Computed values

formula & space group & method & result & lab value \\
\hline
V2O5 & P3112 & DFT-r2SCAN & calculated direct gap E$_g$^dir 1.82 eV & V2O5 (Pmmn): smallest direct gap 2.3 eV (powder, diffuse reflectance) \\
orthorhombic SrHfO$_3$ & Pnma & DFT-HSE06 & calculated direct gap E$_g$^dir 5.86 eV & SrHfO3 (Pnma): band gap 6.1 eV (film, spectroscopic ellipsometry) \\
stannite Cu$_2$HgSiTe$_4$ & - & DFT-HSE06 & calculated direct gap E$_g$^dir 0.88 eV; calculated band-gap energy (incl. SOC) 0.62 eV & - \\
monoclinic Ag$_4$HgGe$_2$S$_7$ & Cc & DFT-HSE06 & calculated direct gap E$_g$^dir 1.68 eV; calculated band-gap energy (incl. SOC) 1.62 eV & - \\
half-Heusler HfPdSn & - & DFT-r2SCAN & calculated direct gap E$_g$^dir 1.56 eV & - \\
orthorhombic ThTe$_2$ & Pnma & DFT-HSE06 & calculated direct gap E$_g$^dir 0.50 eV & - \\
Ag3Mg2SbO6 & C2/m & r2SCANh & calculated direct gap E$_g$^dir 2.23 eV; calculated band-gap energy (incl. SOC) 2.22 eV; theoretical density 6.37 g/cc; decomposition energy (negative if stable) -60 meV per atom & - \\
monoclinic K$_2$Ge$_2$SiO$_7$ & P2$_1$ & DFT-HSE06 & calculated direct gap E$_g$^dir 5.16 eV & - \\
cubic CdTe & Pm$\bar{3}$n & DFT-HSE06 & calculated direct gap E$_g$^dir 1.53 eV & CdTe (F-43m): band gap 1.56 eV (bulk) \\
orthorhombic Mg$_3$PN & Pnma & DFT-HSE06 & calculated direct gap E$_g$^dir 2.37 eV & - \\
tetragonal Ca$_3$Sn$_2$Se$_2$S$_3$ & I4/mmm & DFT-HSE06 & calculated direct gap E$_g$^dir 0.21 eV; calculated band-gap energy (incl. SOC) 0.15 eV & - \\
monoclinic MnV$_2$O$_6$ & - & r2SCAN+U & calculated direct gap E$_g$^dir 1.44 eV & smallest direct gap 1.44 eV (powder, diffuse reflectance) \\
rhombohedral Hf$_3$WMo(PO$_4$)$_6$ & R3 & r2SCANh & calculated direct gap E$_g$^dir 2.92 eV; calculated band-gap energy (incl. SOC) 2.84 eV; theoretical density 4.79 g/cc; decomposition energy (negative if stable) 76 meV per atom & - \\
orthorhombic CuAlCl$_4$ & Pbca & HSE06+D3 & calculated direct gap E$_g$^dir 4.60 eV; theoretical density 2.71 g/cc; decomposition energy (negative if stable) 7 meV per atom & CuAlCl4 (P-42c): optical gap 4.39 eV (powder, diffuse reflectance) \\
tetragonal BaZrN$_2$ & P4/nmm & DFT-HSE06 & calculated direct gap E$_g$^dir 2.05 eV; calculated band-gap energy (incl. SOC) 1.99 eV & smallest direct gap 1.99 eV (298 K, diffuse reflectance), band gap 1.97 eV (polycrystal, optical absorption edge) \\
tetragonal Ba$_3$TiO$_5$ & P4/ncc & DFT-HSE06 & calculated direct gap E$_g$^dir 4.34 eV & - \\